Computed values

Experimentally, unstrained V2O3 (R-3c) has an ordered moment of 1.2 μB (for V). We ran DFT-HSE06 on corundum-type V2O3 (R-3c) (+2% uniaxial strain along [1-100]) and found that its largest local magnetic moment (spin contribution) is 1.475 Bohr magnetons.
When Hg4Sb (R-3m) is calculated with WC, the average DOS within approximately ±0.2 eV of the Fermi level is 0.371 states/eV per atom.
We ran DFT-PBEsol on Bi2FeAlO6 (C2/m) (pressurized to 4 GPa) (remark: doubtful) and found that its net spin moment is 0.25 μB/atom.
We ran MACE-MPA-0 (machine-learned potential) on Mg2CdZn2Se5 (R3m) and found that its heat of formation is -0.90 eV atom⁻¹.
We ran MACE-MPA-0 (machine-learned potential) on Nb2TiVO8 (Cm) (remark: without LO-TO splitting) and found that its highest phonon wavenumber at q = 0 (without LO–TO splitting) is 754 cm-1.
We ran HSE06@PBE on a freestanding sheet of Bi2OSe2 (constrained to the Bi2OS2 lattice) and found that its calculated smallest direct gap is 1.797 eV.
In experiments on PbTe (Fm-3m), a = 6.46 Å (cubic, 298 K) and the density is 8.16 g/cm³ (300 K). We ran DFT-PBEsol on altaite (PbTe) and found that its cell parameter a is 6.429 Å, its theoretical density is 8.369 g cm⁻³ and its mean nearest-neighbor separation is 3.214 Å.
We ran PBE+D3(BJ) on CdPTe3 (C2/m) ((001) plane strained biaxially by +3.6%) (remark: doubtful: the gap is so narrow that the bands may be inverted) and found that its hole eff. mass (directional harmonic avg.) is 0.429 m0.
We ran SevenNet-l3i5 (machine-learned potential) on IrCo2Si6 (P-3m1) and found that its frequency of the lowest Γ-point optical mode (negative values denote imaginary frequencies) is 64.43 cm-1.
We ran PET-MAD-S 1.6+D3(BJ) (machine-learned potential) on Ge3Si3N8 (Pm) (-3% biaxial strain in the (001) plane) and found that its strain-induced change in total energy is 28.01 meV atom⁻¹ and its mean in-plane normal stress in the tension-positive convention is -13.72 GPa.
We ran SevenNet-0 (machine-learned potential) on Tl4AsF (R-3m) (+3% uniaxial strain along [11-20]) and found that its average volume per atom is 28.7 Å³/atom.
We ran DFT-PBEsol on MnFePtPd (Cmmm) (remark: doubtful) and found that its theoretical density is 12.42 g cm⁻³.
We ran DFT-PBEsol on AgCdInSb2 (Cmc21) and found that its average DOS within approximately ±0.2 eV of the Fermi level is 0.372 states/eV per atom.
When Bi2ScAlO6 (P-6m2) is calculated with MACE-MPA-0 (machine-learned potential), the elastic constant C44 is 76.69 GPa, the VRH Poisson's ratio is 0.351, the polycrystalline P-wave velocity is 5.238 km/s, the aggregate shear-wave velocity VS is 2.507 km/s and the θD^el is 348.3 K.
In the lab, AlSb (F-43m) shows a shear modulus of 31.1 GPa (zincblende, isotropic polycrystal average), a Young's modulus of 79.4 GPa (zincblende, isotropic polycrystal average), a C11 of 87.69 GPa (zinc blende, 300 K), a C12 of 43.4 GPa and a C44 of 41.55 GPa (sphalerite, 300 K, ultrasonic wave propagation). We ran DFT (LDA) on cubic AlSb and found that its isotropic shear modulus μ (Hill approximation) is 29.66 GPa, its Hill-averaged Young's modulus is 75.65 GPa, its elastic constant C11 is 83.46 GPa, its elastic constant C12 is 42.49 GPa and its elastic constant C44 is 38.00 GPa.
Measurements on MgZn2O3 (alloy, P63mc) find a band gap of 3.99 eV (film, optical transmission). When MgZn2O3 (P2/m) is calculated with HSEsol, the calculated band gap is 2.96 eV.
When Bi2Sb4Se2Te7 (Cm) is calculated with PET-MAD-S 1.6+D3(BJ) (machine-learned potential), the isotropic shear modulus μ (Hill approximation) is 16.10 GPa and the Hill-averaged Young's modulus is 40.79 GPa.
When SnGe2SiO8 (C2) is calculated with PET-OMat-S (machine-learned potential), the bulk modulus B is 15 GPa.
When ZnSn3O4 (P4mm) (at 3 GPa) is calculated with rVV10, the average electron effective mass is 0.51 m0.
When NbMo3N4 (C2/m) ((010) plane strained biaxially by +1%) is calculated with DFT-PBE, the average DOS within approximately ±0.4 eV of the Fermi level is 0.455 states/eV per atom, the strain-induced change in total energy is 4.365 meV atom⁻¹ and the mean in-plane normal stress in the tension-positive convention is 6.784 GPa.
When CaCu5 (P6/mmm) (+1.5% biaxial strain in the (0001) plane) is calculated with DFT-r2SCAN, the average volume per atom is 15.0 Å³/atom.
We ran DFT-PBE on ScAlO3 (R3c) (remark: doubtful) and found that its average electron effective mass is 2.86 m0.
When CaFe2P2 (I4/mmm) (constrained to the BaFe2P2 lattice) is calculated with DFT-PBE, the average DOS within approximately ±0.2 eV of the Fermi level is 0.639 states/eV per atom.
When Ca2SiO4 (P63mc) is calculated with DFT-PBEsol, the calculated band gap is 3.27 eV.